| Crystal | Symmetry | System | Functional | Remark | Result | measured |
|---|---|---|---|---|---|---|
| lanthanum yttrium oxide | P3̄m1, No. 164 | +0.8% equibiaxial strain in (0001) | DFT (LDA) | - | electron effective mass 1.04 m_e | - |
| gallium-II | I4̄3d, No. 220 | uniaxially strained by -0.8% along [111] | DFT-PBEsol | - | density of states within about 0.2 eV of the Fermi level 0.394 states/eV per atom; energy relative to the unstrained cell -0.043 meV/atom; uniaxial stress, positive in tension -0.003 GPa | - |
| Al₃P₂As | P3m1, No. 156 | uniaxially strained by +0.75% along [0001] | SevenNet-0 (machine-learned potential) | without LO-TO splitting | highest zone-center phonon 400 cm-1 | - |
| ordered Mg₀.₇₅Zn₀.₂₅O | C2/m, No. 12 | -3.6% equibiaxial strain in (001) | DFT-PBEsol | - | electron effective mass 0.33 m_e | - |
| YCoPb5 | P4/mmm | - | DFT-r2SCAN | - | density of states within about 0.2 eV of the Fermi level 0.517 states/eV per atom; spin polarisation near the Fermi level -29.79 %; largest spin moment on one atom 1.585 μB | - |
| ordered BiSbSe₁.₅Te₁.₅ | Pm, No. 6 | - | PBE0@PBE | - | computed smallest direct gap 0.739 eV | - |
| body-centered tetragonal tin | I4/mmm, No. 139 | initialized in the I4/mmm phase | DFT-PBEsol | - | volume 26.1 Å³/atom | volume 29.51 Å³/atom (diffraction) |
| calcium nitride bromide | R3̄m, No. 166 | - | SevenNet-0 (machine-learned potential) | - | volume 20.8 Å³/atom | - |
| FeGa₂Li₃S₆ | - | two-dimensional crystal | r²SCAN+rVV10 | not the ground state | magnetic moment 0.42 μB/atom | - |
| PtMg | P2₁3, No. 198 | - | DFT-PBE | - | lattice constant a 5.089 Å; density 11.06 g/cm³; mean distance to the nearest neighbour 2.672 Å; shortest distance from Pt to its first shell of neighbours 2.672 Å; longest distance from Pt to its first shell of neighbours 2.773 Å | a = 4.863 Å (FeSi type (B20)) |
| AlAuSe₂ | P3m1, No. 156 | - | MACE-MPA-0 (machine-learned potential) | - | shear modulus (Hill average) 7.34 GPa; Young's modulus (Hill average) 20.95 GPa; elastic constant C11 51.25 GPa; elastic constant C12 37.01 GPa; elastic constant C13 47.96 GPa; elastic constant C33 91.03 GPa | - |
| AlGa₂N₃ | Cm, No. 8 | +3% strain along [100], no Poisson relaxation | DFT-PBEsol | - | electron effective mass 0.20 m_e | - |